DFT results

Task: estimate the r2SCAN+rVV10 shifted to the HSE06 gap result for PdTcO5 (P1).
Answer: computed absorption threshold measured from the band-gap energy 0.02 eV, E_onset (direct absorption, α = 10/μm) 2.29 eV, optical absorption coefficient for vertical transitions at a wavelength of 589 nm 0.00 per μm and ideal solar cell efficiency η (thickness L = 0.5 μm, direct absorption) 16.6 %

Task: estimate the r2SCAN result for MgIn4Sn5 (P4/mmm).
Answer: elastic modulus c11 49.0 GPa, elastic modulus c12 43.3 GPa, elastic modulus c13 41.0 GPa, elastic modulus c33 82.8 GPa, elastic modulus c44 0.6 GPa and elastic modulus c66 24.8 GPa

Q: What does r2SCAN give for Sr3Mg2Ga4 (C2/m)?
A: The bare plasma frequency ωpl is 3.10 eV, the root mean square (RMS) electron velocity on the Fermi surface is 4.60 ×10⁵ m/s, the ρ0 × λ is 26.1 ×10⁻¹⁶ Ω m², the smallest intraband plasma frequency is 2.35 eV, the largest principal plasma frequency is 3.46 eV and the ρ × λ (best axis) is 20.2 ×10⁻¹⁶ Ω m².

Task: estimate the r2SCAN+rVV10 result for monoclinic TlMnSbSe3 (P21/m, No. 11).
Answer: EFG Vzz (Sb) -8.74 ×10²¹ V/m², quadrupole asymmetry parameter for antimony 0.02, magnitude of e²qQ/h at the Sb site 115 MHz and maximum antimony nuclear quadrupole resonance (NQR) frequency 34.4 MHz

Q: What does r2SCAN give for monoclinic Y6PdP2Se3 (C2/m, No. 12)?
A: The absorptive part of the interband relative permittivity at 3 eV is 5.9 and the absorptive part of the interband relative permittivity at 5 eV is 7.6.

Q: What does r2SCAN give for Ni3Rh2 (R-3m)?
A: The magnetic moment is 0.77 μB per atom.

Q: What does r2SCAN give for tetragonal Ca2Pd3ZnAs4 (P-4m2, No. 115)?
A: The reflectivity (450 nm) is 34 %, the reflectivity (550 nm) is 35 %, the reflectivity (633 nm) is 43 % and the reflectivity (650 nm) is 48 %.

Task: estimate the r2SCAN result for orthorhombic Hf2ZnGe4 (Cmcm, No. 63).
Answer: number of electrons in occupied 5d states per Hf atom 3.3, occupied Hf 5d band center relative to the Fermi level -3.32 eV, number of electrons in occupied 3d states per Zn atom 9.9, occupied Zn 3d band center relative to the Fermi level -8.57 eV, number of electrons in occupied 4s states per Ge atom 1.4 and occupied Ge 4s band center relative to the Fermi level -9.35 eV

Q: What does r2SCAN give for rhombohedral SrY2Ir9 (R-3m, No. 166)?
A: The optical absorption per unit volume of a small spherical particle in water between 400 and 700 nm is 12 μm²/μm³ and the optical absorption per unit volume of a small spherical particle in water between 700 and 1350 nm is 3.4 μm²/μm³.

Experiment gives FeF3 (R-3c) a volume of 12.98 Å³/atom (diffraction).
Task: estimate the r2SCAN+U+rVV10 result for FeF3 (C2/m).
Answer: mean atomic volume 13.2 Å^3/atom

Q: What does r2SCAN+rVV10 give for monoclinic KCuHgS2 (P2/c, No. 13)?
A: The number of electrons in occupied 3p states per K atom is 6.0, the VBM-referenced center of mass of the occupied K 3p partial DOS is -13.56 eV, the number of electrons in occupied 3d states per Cu atom is 9.7, the VBM-referenced center of mass of the occupied Cu 3d partial DOS is -1.89 eV, the number of electrons in occupied 5d states per Hg atom is 10 and the VBM-referenced center of mass of the occupied Hg 5d partial DOS is -6.77 eV.

Q: What does r2SCAN+U+rVV10 give for tetragonal CsRb2CoCl5 (I4/mcm, No. 140)?
A: The number of electrons in occupied 3p states per Cl atom is 5.7 and the VBM-referenced center of mass of the occupied Cl 3p partial DOS is -1.41 eV.